Computed values

Measurements on CaO (Fm-3m) at ambient pressure find a = 4.817 Å (powder X-ray diffraction) and a density of 3.3 g/cm³ (298 K).
Task: estimate the r2SCAN result for lime (calcium oxide) (at 4 GPa).
Answer: lattice parameter a 4.758 Å, mass per unit volume 3.457 g/cm3, mean nearest-neighbour distance 2.379 Å, smallest first-neighbour distance of calcium 2.379 Å, maximum first-shell bond length around calcium 2.379 Å and volume strain ε_V -3.134 %

Q: What does LDA give for Ge3Si (space group P-3m1) (+1% biaxial strain in the (11-20) plane) (remark: without LO-TO splitting)?
A: The highest phonon wavenumber at q = 0 (without LO–TO splitting) is 394 1/cm.

Q: What does PET-OMat-S+D3(BJ) (machine-learned potential) give for SnZrS₂Se₂ (space group P3̄m1, no. 164)?
A: The enthalpy of formation is -0.9 eV/atom.

As measured, MgZnO2 (alloy, P63mc) has a band gap of 4.5 eV (film).
Q: What does AM05 give for MgZnO₂ (space group R3̄m, no. 166)?
A: The calculated minimum direct band gap is 2.848 eV.

Experimentally, Ag (Fm-3m) at ambient pressure has a volume of 17.05 Å³/atom (293 K, diffraction).
Q: What does optB88-vdW give for silver (space group R3̄m, no. 166) (at 2 GPa)?
A: The volume per atom is 18 Å3/atom.

Q: What does PET-OMAD-S (machine-learned potential) give for SrAuSi₃ (space group I4mm, no. 107) (ε_biax = +2.25% in the (001) plane) (remark: without LO-TO splitting)?
A: The highest phonon wavenumber at q = 0 (without LO–TO splitting) is 358 1/cm.

Task: estimate the optB88-vdW result for Sc₆InN₇ (space group R3̄m, no. 166) (at 2 GPa).
Answer: calculated bandgap 0.3 eV

Task: estimate the SevenNet-l3i5 (machine-learned potential) result for NiZrO₃ (space group R3c, no. 161).
Answer: shear modulus (VRH average) 63.19 GPa, polycrystalline Young's modulus (Hill) 167.9 GPa, isotropic Poisson ratio (VRH) 0.328, longitudinal wave speed c_L in a polycrystal 6.641 km/s, transverse acoustic velocity v_T in polycrystalline form 3.357 km/s and Debye characteristic temperature from elastic data 493.2 K

Task: estimate the PBEsol result for MgZrBi₂ (space group R3̄m, no. 166) (ε_[0001] = -0.5%, uniaxial).
Answer: average transverse strain 0.193 %

Task: estimate the HSEsol result for LiAuSe (space group P6₃/mmc, no. 194).
Answer: calculated bandgap 0.0 eV

Task: estimate the LDA result for SiGe (space group Ama2, no. 40).
Answer: volume per atom 21 Å3/atom

Q: What does PET-OMat-S+D3(BJ) (machine-learned potential) give for Ga₈TeSe₇ (space group P3m1, no. 156) (ε_[112̄0] = +1%, uniaxial)?
A: The volume per atom is 25 Å3/atom.

Q: What does PBEsol give for Hf₄ZrN₅ (space group R3̄m, no. 166) (at 5 GPa)?
A: The volume per atom is 11 Å3/atom.

Q: What does PBE give for Na₂AgCuO₄ (space group Amm2, no. 38)?
A: The harmonic mean of the directional hole effective masses is 2.188 mₑ.

Task: estimate the PBE result for GeHfO4 (space group P63mc).
Answer: orientationally averaged electronic relative permittivity ε_r,∞ 2.296, n_avg (long-wavelength limit, mean over directions) 1.515 and linear birefringence (e-ray index minus o-ray index) 0.002

Task: estimate the PBE result for In₂Ga₄PAs₅ (space group Pm, no. 6).
Answer: enthalpy of formation -0.3 eV/atom

Task: estimate the MACE-MPA-0+D3(BJ) (machine-learned potential) result for a sheet of PtO2 (-1.6% biaxial strain in its plane) (remark: without LO-TO splitting).
Answer: highest phonon wavenumber at q = 0 (without LO–TO splitting) 571 1/cm

Task: estimate the LDA result for CdZnO₂ (space group P4̄m2, no. 115) (+4.5% shear deformation between [110] and [001]).
Answer: E(ε) − E(0) 3.119 meV per atom and shear stress 1.693 GPa

Q: What does MACE-MPA-0+D3(BJ) (machine-learned potential) give for In₃GaSe₂S₂ (space group R3m, no. 160) (ε_biax = +3% in the (0001) plane)?
A: The volume per atom is 28 Å3/atom.

Experimentally, Ge3N4 (Fd-3m) has a highest zone-centre phonon of 856 cm⁻¹ (powder, Raman spectroscopy).
Q: What does PBEsol give for beta-germanium nitride (relaxed from P63) (remark: without LO-TO splitting)?
A: The highest phonon wavenumber at q = 0 (without LO–TO splitting) is 890 1/cm.

Q: What does PBE give for Mn6Co7Al16 (space group Fm-3m)?
A: The largest single-site spin moment (m_max) is 2.470 Bohr magnetons.

Q: What does PBE give for SnPbGe₂ (space group Pmn2₁, no. 31) (-3% biaxial (001) strain at constant perpendicular cell length)?
A: The electronic density of states near the Fermi level (within about 0.2 eV) is 0.101 states/eV per atom, the E(ε) − E(0) is 16.63 meV per atom and the average in-plane stress (tensile positive) is -3.020 GPa.

Q: What does PET-OMat-S (machine-learned potential) give for NbMoN2 (space group P-3m1)?
A: The elastic stiffness coefficient c44 is 243.2 GPa.

Task: estimate the PBEsol result for a two-dimensional (2D) nanosheet of Sb₂SeTe₂ (under an in-plane biaxial strain of +0.5%) (remark: doubtful).
Answer: calculated minimum direct band gap 1.008 eV